DFT results

Experimentally, Ga5P4As (alloy, F-43m) has a band gap of 2.2 eV (300 K). We ran PBEsol+D3(BJ) on Ga5P4As (I-4m2) and found that its computed band gap is 1.16 eV.
When SnRbCsI₆ (F4̄3m, No. 216) is calculated with DFT (PBE) (remark: doubtful: the gap is so narrow that the bands may be inverted), the hole mass (harmonic mean over directions) is 0.974 m_e.